- M'-yttrium orthotantalate, P2/c before relaxation: MACE-MPA-0 (machine-learned potential) volume per atom 12.7 A^3/atom; vs experiment: volume 12.21 Å³/atom (diffraction)
- SrBaZr2O6 (P4/mmm, #123): PBEsol (remark: doubtful) reciprocal of the direction-averaged inverse hole effective mass 1.233 m_0
- TiMoSi4 (Amm2, #38): PBEsol longest Si bond length in the first coordination shell 2.781 Å
- RuPdGe (P4/nmm, #129), +1.5% biaxial strain parallel to (001): AM05 mean density of states in a window of roughly ±0.2 eV centred on E_F 1.310 states/eV per atom, maximum spin magnetic moment on a single atom 0.032 μ_B
- BaPbSO6 (F-43m, #216): LDA ν_H 0.357, longitudinal sound velocity v_l (polycrystalline) 5.228 km/s, v_t (polycrystal) 2.463 km/s, Debye temperature from elastic constants 335.7 K
- W3MoTe8 (P-6m2, #187), uniaxially strained by +2.4% along [11-20]: PBEsol calculated bandgap energy 0.72 eV
- TaMoSe4 (P-6m2, #187): rev-vdW-DF2 density 7.699 g cm⁻³, mean nearest-neighbour distance 2.573 Å, lattice parameter a 3.378 Å, c-axis lattice parameter 12.94 Å, average of the 6 shortest interatomic distances from the Ta site 2.592 Å
- Na2TaNbO6 (R3, #146): AM05 (remark: doubtful: the k-points may have missed a band edge, or a crossing of bands) electron band mass 2.79 m_0
- CsCl-type rubidium chloride, +1.2% biaxial strain parallel to (110): PBEsol density 3.367 g cm⁻³, mean nearest-neighbour distance 3.360 Å, shortest Rb nearest-neighbour distance 3.360 Å, longest Rb bond length in the first coordination shell 3.407 Å, ε_⊥ (normal to the (110) plane) -0.891 %; vs experiment: unstrained RbCl (cubic, Fm-3m): density 2.8 g/cm³ (given as specific gravity)
- ScInN2 (P3m1, #156), with the lattice vectors of ScGaN2: PBE calculated bandgap energy 1.88 eV
- CuAu-ordered AgInSe2 (P-4m2): MACE-MPA-0+D3(BJ) (machine-learned potential) bulk modulus K 47 GPa; vs experiment: AgInSe2 (chalcopyrite, I-42d): bulk modulus 42 GPa
- SiGe (Cm): PBE calculated bandgap energy 0.56 eV; vs experiment: Si0.5Ge0.5 (alloy, amorphous): optical gap 1.43 eV (film, hydrogenated a-Si,Ge:H, about 50 at.% Ge, magnetron sputtered, Tauc plot)
- B1 cadmium monoxide, at p = 6 GPa: PBEsol (remark: doubtful) mean density of states in a window of roughly ±0.2 eV centred on E_F 0.040 states/eV per atom
- MnBr2 (manganous bromide), 2D slab: HSE06 IP 7.33 eV
- orthorhombic silicon(IV) sulfide, +1.6% biaxial strain parallel to (001): PBE+D3(BJ) volume per atom 24.6 A^3/atom; vs experiment: unstrained SiS2 (Ibam): volume 24.96 Å³/atom (diffraction)
- AsSbSTe2, sheet: AM05 (remark: doubtful: the k-points may have missed a band edge, or a crossing of bands) calculated E_g^dir 1.013 eV